Crystal	Space group	System	Method	Remark	Result	expt.
LiZrPdAl	F-43m, No. 216	Hf_Zr defect, sublattice concentration 1/8	evGW0@r2SCAN	-	calculated largest Eg near the Fermi energy 1.216 eV; calculated highest occupied to lowest unoccupied eigenvalue gap 1.216 eV	-
Be2H4BNO3F2	R3, No. 146	-	r2SCAN+D3(BJ)	-	calculated largest Eg near the Fermi energy 6.751 eV; calculated highest occupied to lowest unoccupied eigenvalue gap 6.751 eV	Be2H4BNO3F2 (R32): optical gap 8.12 eV (UV absorption edge)
HgZnS2	-	film with its surfaces parallel to the (11-20) planes, around 8 Å in thickness, indices relative to the ordered structure's axes	HSEsol	-	CBM depth below vacuum 4.16 eV	-
cohenite (iron carbide)	-	-	r2SCAN+rVV10	-	E_form 0.12 eV per atom	formation enthalpy 5 kcal/mol (298 K)
Y4CuZn2Ga	R-3m, No. 166	Hg_Zn defect, sublattice concentration 1/8	r2SCAN	-	D(E) averaged from about 0.4 eV below to about 0.4 eV above EF 0.724 states/eV per atom	-
Fe3ZnAl4	P4/mmm, No. 123	Hg_Zn defect, sublattice concentration 1/4	PBEsol	-	D(E) averaged from about 0.4 eV below to about 0.4 eV above EF 0.796 states/eV per atom; total spin magnetic moment of the cell 0.000 μB; maximum local spin moment 0.000 μB	-
Mg3CdZn2Te6	Cm	-	GW (G0W0@r2SCAN)	-	calculated largest Eg near the Fermi energy 2.655 eV; calculated highest occupied to lowest unoccupied eigenvalue gap 2.655 eV	-
KNaMoO2F4	P4/nmm, No. 129	(100) face, 9.0 Å thick	HSE06	-	calculated bandgap energy 3.27 eV	-
Al2In2BN2As3	Pm	-	PBEsol	-	E_form -0.15 eV per atom	-
Mo5Pt4	I4/mmm, No. 139	(110) face, 5.9 Å thick	r2SCAN	-	mean nearest-neighbour distance 2.657 Å; film thickness measured between the outermost atomic centers 3.782 Å; shortest interatomic distance 2.593 Å	-
In3GaAs4	Pmm2, No. 25	neutral Ga_i defect, 32-atom simulation cell	HSE06	-	calculated largest Eg near the Fermi energy 0.234 eV; calculated highest occupied to lowest unoccupied eigenvalue gap 0.000 eV	undoped In3GaAs4 (alloy, F-43m): band gap 0.57 eV (13 K, photoluminescence)
SrZnIn2Sn	I4mm, No. 107	(100) face, 7.1 Å thick	r2SCAN	-	electron work function 3.81 eV	-
MgCu3S2Te2	C2, No. 5	-	HSE06	-	calculated bandgap energy 0.00 eV	-
Cd3SnS4	P4/mmm	Se substituting for S (next to 5 Cd and 1 Sn), 1 in 16	LDA	doubtful: it includes the strain energy of another functional's geometry	substitutional energy 0.29 eV	-
Zr4InGeN2	P-6m2	(11-20) surface, 4.9 Å film	HSE06	-	D(E) averaged from about 0.2 eV below to about 0.2 eV above EF 0.538 states/eV per atom	-
Na3BrI2	Immm, No. 71	(010) face, 9.4 Å thick	r2SCAN	-	VBM depth below vacuum 6.06 eV	-
MgLaCuGa2	I-4m2, No. 119	(100) face, 4.3 Å thick	r2SCAN	-	surface energy γ 1.09 J m⁻²	-
NaLa2TlS4	P2/m, No. 10	-	PBEsol	-	average volume per atom 26.8 Å^3/atom	-
Ba3PtPd4Au4	P2, No. 3	-	PBEsol	-	E_form -0.58 eV per atom	-
Zr2ZnAl	-	(100) film, about 11 Å thick ({110} on the underlying tetragonal axes), with Tl for the outermost Al	r2SCAN	-	D(E) averaged from about 0.2 eV below to about 0.2 eV above EF 0.826 states/eV per atom	-
HfTi3Zn8	P3m1, No. 156	-	vdW-DF2	-	D(E) averaged from about 0.4 eV below to about 0.4 eV above EF 0.756 states/eV per atom; electron spin polarization in an energy window around EF -12.54 %; maximum local spin moment 0.921 μB	-
ZrTiSe4	P2/m	-	r2SCAN+D3(BJ)	-	alloy formation enthalpy from the P-3m1 parent compounds TiSe2 and ZrSe2 20.69 meV/atom	-
MnPdNiGa	I-4m2, No. 119	(100) face, 9.5 Å thick	MGGAC	-	D(E) averaged from about 0.2 eV below to about 0.2 eV above EF 0.513 states/eV per atom; electron spin polarization in an energy window around EF -14.85 %; maximum local spin moment 4.348 μB	-
Co5Si3	P6_3/mcm, No. 193	-	PBEsol	-	D(E) averaged from about 0.4 eV below to about 0.4 eV above EF 0.970 states/eV per atom; electron spin polarization in an energy window around EF -42.88 %; maximum local spin moment 0.752 μB	-
KRhSe2	P-3m1, No. 164	(11-20) face, 9.6 Å thick	LDA	doubtful: the gap is so narrow that the bands may be crossed or inverted	calculated minimum direct band gap 0.160 eV	-
CaCu6O8	Fm-3m, No. 225	-	PBEsol	-	D(E) averaged from about 0.4 eV below to about 0.4 eV above EF 0.483 states/eV per atom	-
RbEuS2O8	C2/c, No. 15	neutral V_O defect (site 2 of 4), 48-atom supercell, referenced to the pure elements	PBEsol	-	formation enthalpy 2.62 eV	-
La2ScTe2S2	I4/mmm, No. 139	(100) face, 9.5 Å thick	LDA	-	D(E) averaged from about 0.2 eV below to about 0.2 eV above EF 0.635 states/eV per atom	-
YScIn2N4	I4/mmm, No. 139	neutral V_N defect (next to 4 In, 1 Sc and 1 Y), 32-atom supercell, referenced to the pure elements	PBEsol	-	formation enthalpy 1.49 eV	-
Ti2MoAl	P4/mmm, No. 123	(110) face, 11.4 Å thick	HSEsol+SOC	-	electron work function 4.64 eV	-
TiSn3S4Te4	C2, No. 5	Nb_Sn defect (next to 2 S and 4 Te), sublattice concentration 1/6	r2SCAN	-	substitutional energy -1.68 eV	-
ZrNiGa	P-62m, No. 189	(10-10) face, 11.8 Å thick	HSE06	doubtful: it includes the strain energy of another functional's geometry	surface energy γ 2.29 J m⁻²	-